Computed values

DFT-LDA predicts that the Ti<sub>6</sub>Ni<sub>7</sub> (10-11) surface in R-3m, rhombohedral (12.1-Å-thick slab) (remark: doubtful: it includes the strain energy of another functional's geometry) has a specific surface energy of 2.73 J/m2.

r²SCAN predicts that the ruthenium dinitride (001) surface in Pnnm, orthorhombic (4.0-Å-thick slab) has an average nearest-neighbour interatomic distance of 1.537 Å, a film thickness (nucleus to nucleus) of 2.578 Å and a shortest interatomic contact of 1.247 Å.

r2SCAN+SOC gives the CoPt<sub>2</sub>Al<sub>4</sub> (0001) surface in R-3m, rhombohedral (6.8-Å-thick slab) a specific surface energy of 1.56 J/m2.

GGA-PBEsol gives Rh<sub>Zr</sub> (8-fold site) in Zr<sub>3</sub>GeO<sub>8</sub> in I-42m, tetragonal (1/6 substitution) a total spin moment per cell of 1 μB and a maximum spin magnetic moment on a single atom of 0.491 μB.

PET-OMAD-S (machine-learned potential) gives Cs<sub>2</sub>SnBr<sub>2</sub>Cl<sub>2</sub>I<sub>2</sub> in Fmmm, orthorhombic a formation energy from the elements of -1.34 eV/atom.

GGA-PBEsol predicts that CoAu<sub>5</sub> in P4/mmm, tetragonal has a unit-cell parameter a of 2.860 Å, a c-axis lattice parameter of 11.72 Å, a density ρ of 18.08 g/cm^3, an average nearest-neighbour interatomic distance of 2.753 Å and a shortest interatomic contact of 2.647 Å.

HSE12 predicts that the Zr<sub>3</sub>Nb<sub>2</sub>N<sub>5</sub> (110) surface in C2/m, monoclinic (12.0-Å-thick slab) has a calculated band gap of 0.00 eV.

HSEsol predicts that La2CuSbS5 in Ima2 has a calculated largest E<sub>g</sub> near the Fermi energy of 2.351 eV and a calculated energy gap between occupied and unoccupied states of 2.351 eV. In experiments on La2CuSbS5 (Ima2), the band gap is 2.06 eV.

optB88-vdW gives Hf<sub>3</sub>ZrCo<sub>2</sub> in Pmc2<sub>1</sub>, orthorhombic an electronic DOS in a window of about ±0.4 eV centered on the Fermi energy of 0.775 states/eV per atom.

optB86b-vdW gives CaPtGe in P2<sub>1</sub>/c, monoclinic (remark: doubtful: it includes the strain energy of another functional's geometry) a formation energy from the elements of -0.91 eV/atom.

HSEsol gives the Fe<sub>2</sub>PdNi (100) surface in I4/mmm, tetragonal (7.2-Å-thick slab) (remark: doubtful: it includes the strain energy of another functional's geometry) a specific surface energy of 2.13 J/m2.

optB88-vdW predicts that Sn<sub>Sb</sub> (site 2 of 3) in SbS in P-3m1, trigonal (1/24 substitution) (remark: doubtful: it includes the strain energy of another functional's geometry) has a substitutional energy of -0.40 eV.